Simulation summary

formula, symmetry, case, theory, remark, result, experiment
CoNi3Si8, #221, under +2.25% shear between [001] and [110], PBE, doubtful, electronic density of states near the Fermi level (within about 0.4 eV) 0.191 states/eV per atom, -
Be2TiGeO6, R3, -, PBE, -, static k value 17, -
NbSn3Se8, #65, under 1 GPa, PBEsol, "doubtful: the cells may differ in a second way, such as a distortion that only some of them made, so their differences needn't come from the stated change", atomic volume 25 Å3/atom, -
TiSiO4, #216, -, r2SCAN, doubtful, harmonic mean of the directional hole effective masses 1.666 m_e, -
CuSnAl, #69, -, PBEsol, -, formation enthalpy 0.0 eV per atom, -
InS, -, "two-dimensional structure, uniaxial strain of +1.6% in the sheet plane, transverse to the shortest primitive vector", PBEsol+D3(BJ), -, CBM effective mass 0.23 m_e, -
CuSe3, #123, -, PBEsol, doubtful, electronic density of states near the Fermi level (within about 0.2 eV) 0.359 states/eV per atom, -
MnS, #119, "(001) biaxial strain, ε = +2%", PET-OMat-S (machine-learned potential), -, atomic volume 23 Å3/atom, unstrained MnS (F-43m): volume = 21.95 Å³/atom (diffraction)
Li2HOCl, Pnma, "+2.4% biaxial strain in the (001) plane, other dimensions held", PBEsol, -, mean NN distance 1.635 Å; shortest Li–neighbor distance in the first coordination shell 1.943 Å; first-shell Li bond distance (max.) 1.950 Å, -
MnFe2, #164, "(10-10) plane strained biaxially by +1.5%, remaining dimensions unchanged", MEAM (force field), -, elastic strain energy 5.945 meV atom⁻¹; ⟨σ∥⟩ (tension positive) 5.133 GPa, -
half-Heusler MnPdSb, #216, NSP calculation, PBEsol, doubtful: it includes the strain energy of another functional's geometry, total energy relative to the ferromagnetically initialized calculation 1879 meV per Mn atom, -
Ru, -, "(0001) biaxial strain, ε = +2.25%", rev-vdW-DF2, -, atomic volume 14 Å3/atom, unstrained Ru (P63/mmc): volume = 13.55 Å³/atom (diffraction)
CoPd3Si8, R-3m, -, BLYP, -, electronic density of states near the Fermi level (within about 0.4 eV) 0.275 states/eV per atom, -
MnBi, #194, alternating spin-up and spin-down (0001) planes, RPBE, doubtful: it includes the strain energy of another functional's geometry, total energy relative to the ferromagnetically initialized calculation 151.8 meV per Mn atom, -
Cr2IrC2, #71, -, PBE, -, net magnetization 0.0 μB per atom, -
ScZnAlO4, #160, -, PET-OMat-S (machine-learned potential), -, atomic volume 11 Å3/atom, -